{"compound": "Ti5Se4", "space_group": "I4/m", "method": "GAM", "cell volume per atom [A^3/atom]": 18}
{"compound": "CuMg4O5", "space_group": "I4/m", "method": "r2SCAN meta-GGA", "E_f [eV atom⁻¹]": -2.5}
{"compound": "SrLi2Se2", "space_group": "I41/amd", "method": "revPBE0", "theoretical band gap E_g [eV]": 4.1}
{"compound": "WCr2PtC", "space_group": "P4/mmm", "method": "MACE-MPA-0 (machine-learned potential)", "cell volume per atom [A^3/atom]": 13}
{"compound": "Zn2Si2Bi3Sb", "space_group": "C2", "method": "GGA-PBEsol", "Voigt–Reuss–Hill shear modulus [GPa]": 23.55, "E_VRH [GPa]": 60.72, "Hill-averaged Poisson ratio": 0.289, "isotropic aggregate V_P [km s⁻¹]": 3.466, "transverse sound velocity v_t of the polycrystalline aggregate [km s⁻¹]": 1.887, "θ_D^el [K]": 203.1}
{"compound": "AlSeF", "space_group": "P-1", "system": "on the lattice of AlTeF", "method": "r2SCAN+D3(BJ)", "theoretical smallest direct gap [eV]": 3.301}
{"compound": "Cu3Au5", "space_group": "I4mm", "method": "EAM (force field)", "cell volume per atom [A^3/atom]": 15}
{"compound": "VCu3O4", "space_group": "P-3m1", "measured": "VCu3O4 (I-42m): optical gap = 1.17 eV (roughly, at an unstated temperature, by diffuse reflectance, on a powder)", "method": "vdW-DF3-opt1", "theoretical smallest direct gap [eV]": 1.115}
{"compound": "Ba6MgLi", "space_group": "I4/mmm", "method": "HSE06 hybrid DFT", "bulk modulus K [GPa]": 10}
{"compound": "CdTe", "space_group": "P42/mnm", "measured": "CdTe (F-43m): volume = 34.01 Å³/atom (diffraction)", "method": "GGA-PBEsol", "cell volume per atom [A^3/atom]": 36}
{"compound": "Co7Al", "space_group": "Fm-3m", "system": "+1.6% biaxial strain in the (001) plane, other dimensions held", "method": "r2SCAN meta-GGA", "remark": "doubtful", "E(ε) − E(0) [meV/atom]": 6.395}
{"compound": "TiHfGe2O8", "space_group": "I-4", "system": "-0.8% isotropic strain within the (001) plane", "method": "rSCAN", "cell volume per atom [A^3/atom]": 10}